crystal & symmetry & case & theory & result & measured \\
\hline
Ir2ZnAl & I4/mmm & - & HSE & electronic density of states near the Fermi level (within about 0.4 eV) 0.196 states/eV per atom & - \\
rhombohedral SiP & R3m, no. 160 & - & HSE06+D3(BJ) & calculated lowest direct bandgap 2.702 eV & SiP (Cmc21): band gap 1.71 eV \\
trigonal LiIrS₂ & P-3m1, no. 164 & - & HISS & conduction-band effective mass 0.53 m0 & - \\
MgSc2O4 & R3m & on the lattice of MgGa2O4 & SCAN+rVV10 & calculated band gap 4.67 eV & - \\